Computed values

Al₃InSb₂As₂ in Cm / PET-MAD-S 1.6+D3(BJ) (machine-learned potential) / volume: 26.9 Å³/atom
Ba₅P₄ in Cmce / PBEsol / volume: 31.3 Å³/atom [experiment: Ba5P4 (Pnma): volume = 32.10 Å³/atom (diffraction)]
zinc-blende MgSe in F-43m, -2.4% biaxial strain in the (111) plane / PBEsol+D3(BJ) / volume: 24.7 Å³/atom
2H-SnS2 in P-3m1, at 3 GPa / rev-vdW-DF2 / volume: 21.3 Å³/atom
Au₄Se₄Br₃F in P1 / PET-MAD-S 1.6 (machine-learned potential) / volume: 28.8 Å³/atom
Ge₅Si in I4̄m2, (001) in-plane biaxial strain of -0.8% / SOGGA / volume: 21.8 Å³/atom
AlNiFeTi in F4̄3m / r2SCAN / volume: 12.4 Å³/atom
Sc₂Te in P6₃/mmc / PBEsol / volume: 25.1 Å³/atom
Ta2NbMo3 in P4/mmm / PET-OMat-S (machine-learned potential) / volume: 16.9 Å³/atom
In₂BaO₄ in P6₃22 / MACE-MPA-0 (machine-learned potential) / volume: 20.2 Å³/atom [experiment: In2BaO4 (P21/c): volume = 14.68 Å³/atom (diffraction)]
Ti2CSi in P63/mmc, +1.5% biaxial strain in the (0001) plane / PET-MAD-S 1.6 (machine-learned potential) / volume: 13.1 Å³/atom
SrRbSb in P4/nmm / r2SCAN / volume: 46.2 Å³/atom